ordered Ga0.5Al0.5AsO4 (space group P-31m) by DFT-HSE06 → calculated minimum direct energy gap 3.95 eV, calculated SOC-corrected band gap 3.95 eV
LiTa4Os5(20-1) (space group C2/m) by DFT-r2SCAN → WF 3.95 eV
Sr6PtTi5O18(10-10) (space group P-3), on: cation by DFT-r2SCAN → ΔE_ads(H2O) at a metal/metalloid cation site -1.00 eV
Ca2MgTe3 (space group P63/mcm) by r2SCAN+rVV10 → hydrogenic donor binding energy 33.7 meV, a_B* of a hydrogen-like donor 15.6 Å, static relative permittivity ε_r screening a point charge 13.7
AgInSiS4 (space group I-4), boron substitutional on silicon by the study of a defect (r2SCAN, against HSE06's band edges, with one trapped carrier's self-interaction removed) → defect formation energy E_f (E_F at midgap, most favorable chemical potentials) 0.60 eV
Zn6Be21GeTe28 (space group R3) by DFT-r2SCAN → E_f -0.43 eV/atom
Mn2Co5Ir13 (space group Cm) by DFT-r2SCAN (remark: the magnetic order is undecided) → magnetization M 0.33 μB/atom
KY2SbTe2(01-11) (space group P-3m1) by r2SCAN+rVV10 → γ_surf 0.62 J m⁻²
Bi17W3O34 (space group P1) by r2SCAN+U → theoretical density 8.83 g/cc, signed distance to the hull of all other phases (positive above) 49 meV per atom
Ge2SeS (space group Pmc21) by G0W0 with spin-orbit coupling → calculated E_g 1.76 eV [experimental value: Ge2SeS (alloy, Pnma): band gap 1.28 eV (optical absorption)]
CdTe (space group Pa-3) by r2SCAN+rVV10 → calculated minimum direct energy gap 0.55 eV [experimental value: CdTe (zincblende, F-43m): band gap 1.4 eV]
BaLaPd2 (space group Pmmn) by r2SCAN+rVV10 → average volume per atom 27.6 A^3/atom
barium aluminum tantalate (space group P-3m1) by DFT-HSE06 → E_f -3.10 eV/atom
Co5Pt6Si(0001) (space group P-3m1), slab: large by RPBE → E_ads(O) from RPBE 1.56 eV
BaLaNi4In4 (space group P2/m) by DFT-PBEsol → average volume per atom 20.9 A^3/atom
CaY2HfCON2 (space group P4/nmm) by DFT-r2SCAN → E_f -2.00 eV/atom
Ta6B4C5 (space group C2/m) by DFT-r2SCAN → magnetization M 0.00 μB/atom
LuCuSe2 (space group Pnma) by DFT-r2SCAN → hydrogenic donor binding energy 52.5 meV, a_B* of a hydrogen-like donor 9.0 Å, static relative permittivity ε_r screening a point charge 15.2
AgGaTe2 (space group I-42d), interstitial H by r2SCAN+rVV10 (remark: in a cell of 8 atoms, may include the filling of a band) → single-atom hydrogen binding energy in the host -1.39 eV
Ba2V2O5 (space group P4/mmm) by DFT-r2SCAN → bulk modulus B_0 127 GPa
Zr2AlN (space group P63/mmc) by DFT-r2SCAN → average volume per atom 16.4 A^3/atom
TaFeRuAl (space group F-43m) by DFT-r2SCAN → G-modulus 148 GPa, Young's modulus of elasticity 371 GPa
Co5Rh6Si(111) (space group P4/mmm) by DFT-r2SCAN → γ_surf 2.35 J m⁻²
SrBi7V8O32 (space group P1) by DFT-r2SCAN → magnetization M 0.00 μB/atom